Benchmark for Ba2ZnB6O12 (P-1)

Volume: calculated: r²SCAN 12.35 Å³/atom | experiment: 12.31 Å³/atom (diffraction)